CaLaRu2Rh2 (Imm2) / r2SCAN / volume: 18.4 Å³/atom
CrB-type ThCo / r2SCAN / volume: 20.4 Å³/atom; vs observed: volume 21.16 Å³/atom (diffraction)
Co<sub>5</sub>N (I4/m) / r2SCAN / volume: 10.1 Å³/atom
Na<sub>2</sub>MnOsO<sub>6</sub> (P2<sub>1</sub>/c) / r2SCAN / volume: 10.2 Å³/atom
LuWOs2 (Pm-3m) / r2SCAN / volume: 16.5 Å³/atom
ZrCoGaAl4 (P4/mmm) / r2SCAN / volume: 15.8 Å³/atom
La<sub>2</sub>Ir<sub>9</sub>Be<sub>4</sub>Pb<sub>2</sub> (P6/mmm) / r2SCAN / volume: 17.6 Å³/atom
ordered W<sub>0.5</sub>Mo<sub>0.5</sub>O<sub>3</sub> (P2<sub>1</sub>/c) / r²SCAN+U / volume: 13.3 Å³/atom
LiMnOF<sub>2</sub> (Cc) / r2SCAN / volume: 10.1 Å³/atom
NCl3 (Cmc21) / HSE06+D3 / volume: 24.9 Å³/atom
Ba<sub>3</sub>Hf<sub>2</sub>GeO<sub>9</sub> (P6<sub>3</sub>/mmc) / r²SCANh / volume: 13.9 Å³/atom
NiH (F-43m) / PBE / volume: 7.0 Å³/atom
HgCo2S4 (Fd-3m) / PBE / volume: 17.4 Å³/atom
Cs<sub>2</sub>Al<sub>5</sub>F<sub>17</sub> (Cmmm) / r²SCAN+rVV10 / volume: 13.5 Å³/atom
MnPd<sub>2</sub>F<sub>6</sub> (P-31m) / PBE0 / volume: 13.5 Å³/atom
LiSc<sub>4</sub>Sn<sub>4</sub> (P2<sub>1</sub>/c) / PBE / volume: 23.4 Å³/atom
YNi4Si2 (I4/mcm) / r2SCAN / volume: 13.2 Å³/atom
CoPd<sub>3</sub>Sn<sub>4</sub> (Pm), no spin / r2SCAN / volume: 18.6 Å³/atom
NpAs<sub>2</sub> (P4/nmm) / r2SCAN / volume: 21.9 Å³/atom; vs observed: volume 20.95 Å³/atom (diffraction)
CaCu<sub>4</sub>P<sub>2</sub> (P4<sub>2</sub>/mnm) / HSEsol / volume: 14.0 Å³/atom
Ni<sub>3</sub>SnSi<sub>2</sub> (Cmc2<sub>1</sub>) / r2SCAN / volume: 13.8 Å³/atom
TiV<sub>2</sub>O<sub>5</sub> (Cc) / r²SCAN+U / volume: 10.5 Å³/atom
NpP2 (I4mm) / r2SCAN / volume: 19.9 Å³/atom
Ag2Cu7O8 (C2/m) / r2SCAN / volume: 11.4 Å³/atom